Simulation summary

compound  symmetry  theory  V/N [Å^3/atom]  lab value
BaMg<sub>2</sub>O<sub>3</sub>  Immm  HSE06 hybrid DFT  13.2  -
TaWO<sub>5</sub>  P-1  r2SCAN+U  12.0  -
AgZn<sub>2</sub>AlTe<sub>4</sub>  I-42m  HSE06 hybrid DFT  29.9  -
LiSnF<sub>3</sub>  R3m  r2SCAN+rVV10  12.9  -
LaTc<sub>2</sub>Ge<sub>2</sub>  C2/m  r2SCAN meta-GGA  19.4  -
K<sub>4</sub>Fe<sub>3</sub>F<sub>12</sub>  R-3m  r2SCAN+U  14.0  volume 14.18 Å³/atom (296 K, diffraction)
Fe<sub>8</sub>Co  R-3  r2SCAN meta-GGA  11.6  -
LuAl<sub>3</sub>C<sub>3</sub>  P6<sub>3</sub>/mmc  r2SCAN meta-GGA  12.1  -
BiAs<sub>2</sub>Te<sub>3</sub>  P-3m1  r2SCAN+rVV10  29.2  -
LiYB  Cmcm  r2SCAN meta-GGA  19.2  -
Zn<sub>3</sub>Ni<sub>3</sub>Sb<sub>4</sub>O<sub>16</sub>  P2<sub>1</sub>/c  r2SCAN+U  11.4  -
Ta2Cu  I4/mcm  r2SCAN meta-GGA  15.8  -
wurtz-stannite Cu<sub>2</sub>MgSiS<sub>4</sub>  -  HSE06 hybrid DFT  19.0  volume 18.83 Å³/atom (293 K, diffraction)
MnPt<sub>8</sub>  I4/mmm  r2SCAN meta-GGA  15.1  -
CuPt-type In<sub>0.5</sub>Ga<sub>0.5</sub>P  -  r2SCAN meta-GGA  23.0  -
Na<sub>2</sub>Al<sub>2</sub>O(BO<sub>3</sub>)<sub>2</sub>  P-31c  HSE06 hybrid DFT  12.0  volume 11.78 Å³/atom (diffraction)